First-principles data

compound, space group, system, theory, result, measured
rock-salt zirconium nitride, -, -, r2SCAN, width of the clear window above the lowest plasmon 0.32 eV; width of the hyperbolic range of photon energy 0.00 eV; chroma C* 9; lightness L* 97; redness a* -2; yellowness b* 9, -
Cs5Te3, "I4/m, no. 87", -, r2SCAN, formation energy -1.21 eV per atom, -
strontium orthovanadate, "R-3, no. 148", spin-paired calculation, r2SCAN+rVV10, density 4.53 g/cm³; cohesive energy 6.14 eV/atom, -
spinel ZnSc2O4, -, "temperature: 300, grain: 20, mass of: Zn, mass: 28.1", "Boltzmann equation in r2SCAN, with Zn's mass set to 28.1", "mean lattice thermal conductivity at 300 K by the Boltzmann equation in r2SCAN, with one element's mass changed 17.37 W/(m K); lattice thermal conductivity in its best direction at 300 K by the Boltzmann equation in r2SCAN, with one element's mass changed 17.37 W/(m K); lattice thermal conductivity in its worst direction at 300 K by the Boltzmann equation in r2SCAN, with one element's mass changed 17.37 W/(m K); ratio of the best direction's lattice thermal conductivity to the worst's at 300 K by the Boltzmann equation in r2SCAN, with one element's mass changed 1.00; mean lattice thermal conductivity with one isotope of each element at 300 K by the Boltzmann equation in r2SCAN, with one element's mass changed 17.47 W/(m K); mean width of the phonons, as a share of their frequency, at 300 K by the Boltzmann equation in r2SCAN, with one element's mass changed 1.73 %", -
Sc5Ir2Ga5, Immm, -, r2SCAN, bulk modulus 111 GPa, -
Ho3Fe4Ge4, "Immm, no. 71", (121) face, r2SCAN, work function 3.95 eV, -
protoenstatite (magnesium metasilicate), -, -, r2SCAN, net magnetic moment 0.00 μB per atom, -
TiNiSb, "F-43m, no. 216", -, r2SCAN, largest atomic moment 0.46 μB; magnetisation 0.00 T; size of the spin polarisation at Fermi level 0.00 %; lead of parallel spins over the best other order -9 meV per magnetic atom, -
ZnIn2Se4, I-4, -, r2SCAN's bands fitted to HSE06's (with spin-orbit coupling), "band gap of the bands used, in HSE06 with spin-orbit coupling 1.83 eV", -
chalcopyrite silver aluminium selenide, -, -, HSEsol, computed band gap 2.24 eV, band gap = 2.55 eV
Y4MnSe7, Cm, -, r2SCAN, volume 25.1 Å³ per atom, -
cesium dichloroiodide, "R-3m, no. 166", -, optB86b-vdW, formation energy -1.32 eV per atom, "formation enthalpy = -511 kJ/mol (powder, reaction calorimetry with aqueous silver nitrate)"
HgZnSeS, R3m, -, Boltzmann equation in r2SCAN+rVV10, "share of the lattice thermal conductivity that is tunnelling between modes at 300 K by the Boltzmann equation in r2SCAN 5.00 %; ratio of the best direction's lattice thermal conductivity to the worst's at 300 K by the Boltzmann equation in r2SCAN 2.33; lattice thermal conductivity in its worst direction at 300 K by the Boltzmann equation in r2SCAN 0.87 W/(m K); mean width of the phonons, as a share of their frequency, at 300 K by the Boltzmann equation in r2SCAN 5.30 %; mean lattice thermal conductivity in r2SCAN with dispersion forces at 300 K 1.6 W/(m K)", -
BaMg5O6, "C2/m, no. 12", -, r2SCAN, shear modulus 54 GPa; Young's modulus 142 GPa, -
YSe5, Cmcm, (021) surface, r2SCAN+rVV10, work function 5.70 eV, -
Fe3Ni2, "P4/mmm, no. 123", -, r2SCAN+rVV10, largest atomic moment 2.92 μB; magnetisation 2.02 T; size of the spin polarisation at Fermi level 58 %; lead of parallel spins over the best other order 23 meV per magnetic atom, "Fe0.6Ni0.4 (alloy, Fm-3m): ordered moment = 2.44 μB (polycrystal, for Fe, 298 K, disordered, neutron scattering); Fe0.6Ni0.4 (alloy, L1_0, P4/mmm): saturation magnetisation = 1.847 T (film, partially ordered, alternate monolayer deposition)"
NbVO5, "P4/n, no. 85", -, r2SCAN+U+rVV10, volume 12.8 Å³ per atom, -
YCoSi2, Cmcm, -, r2SCAN, "phonon-limited resistivity at 300 K along the best direction in r2SCAN, with any correction for spin-orbit coupling 16.05 μΩ cm", -
Sc5Ru, "C2/m, no. 12", -, G₀W₀@r2SCAN, lifetime of electrons at 2 eV by G0W0 3.7 fs; inelastic mean free path of electrons at 2 eV by G0W0 0.5 nm; inelastic mean free path of electrons at 5 eV by G0W0 0.213 nm; lifetime of holes at 2 eV by G0W0 4.5 fs; inelastic mean free path of holes at 2 eV by G0W0 0.7 nm, -
ordered TiGa1.5Al0.5, "Cmmm, no. 65", -, r2SCAN, shear modulus 78 GPa; Young's modulus 192 GPa, -
MnFeAl4, "P4/mmm, no. 123", -, "r2SCAN, from the optical spectrum", plasma energy of the free electrons 2.65 eV, -
BaSrAuN, "Cmcm, no. 63", -, HSE06, computed band gap 0.13 eV, -
Y2RuGe2, "C2/m, no. 12", -, "a sum over the Fermi surface (r2SCAN on LDA's structure, without spin-orbit coupling)", "mean plasma frequency 2.12 eV; lowest plasma frequency of any direction 1.78 eV; highest plasma frequency of any direction 2.39 eV; root-mean-square Fermi velocity 2.46 10⁵ m/s; resistivity times mean free path 29.7 10⁻¹⁶ Ω m²; resistivity times mean free path, along the best axis 22.3 10⁻¹⁶ Ω m²", -
L12 PaIr3, -, -, r2SCAN, density 20.00 g/cm³; energy above competing phases -222 meV/atom; cohesive energy 7.83 eV/atom; states at Fermi level 0.42 per eV per atom, -